First-principles data

We ran GW (G0W0@PBE) on CuAu-ordered Al₀.₅Ga₀.₅As (space group P-4m2, No. 115) (under uniaxial strain of -1% in the [100] direction) and found that its computed bandgap energy is 1.8 eV. When orthorhombic C₃Si₂Sn (space group Imm2, No. 44) is calculated with PBEsol, the G_VRH is 143.4 GPa, the E_Hill is 343.6 GPa, the Hill-averaged Poisson ratio is 0.198, the calculated Vickers hardness (empirical relation) is 21.65 GPa and the vL (polycrystal) is 8.827 km s⁻¹. We ran SCAN on Pb2SSe (space group P4/mmm) (+1.2% biaxial strain in the (001) plane) and found that its cell volume per atom is 28 Å³ per atom. We ran PBEsol on trigonal LuO₃Y (space group P3m1, No. 156) and found that its G_VRH is 50.09 GPa, its E_Hill is 136.0 GPa, its elastic stiffness constant C11 is 272.3 GPa, its elastic stiffness constant C12 is 159.7 GPa and its elastic stiffness constant C13 is 106.1 GPa. When cubic InLi₂Pd (space group F-43m, No. 216) (fixed Li₂PdAl cell) is calculated with vdW-DF2, the electronic density of states at the Fermi level N(EF) is 0.361 states/eV per atom and the average vF is 9.001 10⁵ m/s. When orthorhombic Pd₃Pt₃Si₂ (space group Pmmm, No. 47) is calculated with SevenNet-l3i5 (machine-learned potential), the incompressibility is 201 GPa. When tetragonal ordered W₀.₇₅Mo₀.₂₅O₃ (space group P4/mmm, No. 123) ((110)-plane biaxial strain: +1.2%) is calculated with r2SCAN, the strain component in the direction normal to (110) is -0.930 %. We ran PBEsol on Ge2Bi2Te5 (space group Cm) (+2% biaxial strain in the (100) plane, other dimensions held) and found that its elastic strain energy is 7.544 meV per atom and its average in-plane stress (tensile positive) is 1.737 GPa. When orthorhombic IrNiSi₂ (space group Pmn2₁, No. 31) is calculated with PBEsol, the cell volume per atom is 13 Å³ per atom. We ran r²SCAN+SOC on wurtzite InP and found that its computed minimum direct band gap is 0.911 eV. In experiments on InP (P63mc), the band gap is 1.42 eV (nanostructure, 300 K, photoluminescence). When hexagonal Co₆GeSiTa (space group P-6, No. 174) (without spin polarization) is calculated with PBEsol, the unit-cell parameter a is 6.695 Å, the lattice parameter c is 2.643 Å, the ρ is 10.28 g/cm³ and the average nearest-neighbor distance is 2.379 Å. When rhombohedral N₇NbTi₆ (space group R-3m, No. 166) is calculated with r2SCAN (remark: doubtful: it includes the strain energy of another functional's geometry), the heat of formation is -1.8 eV atom⁻¹. We ran PBE on ZrTiSi2 (space group P21/m) (-0.8% biaxial strain in the (001) plane) and found that its D(E) averaged from about 0.2 eV below to about 0.2 eV above EF is 0.306 states/eV per atom, its elastic strain energy is 1.879 meV per atom and its average in-plane stress (tensile positive) is -2.162 GPa. When tetragonal O₆Sr₂TiZr (space group P4/mmm, No. 123) is calculated with LDA, the computed minimum direct band gap is 2.438 eV. When chalcopyrite AlCuTe₂ is calculated with PBE+D3(BJ), the computed bandgap energy is 1.0 eV. In the lab, it shows a band gap of 2.06 eV. We ran PBE on PdCrO2 (space group C2/m) (-1.5% biaxial strain in the (001) plane) and found that its distance from palladium to the furthest atom in its first coordination sphere is 2.030 Å and its strain component in the direction normal to (001) is 0.830 %.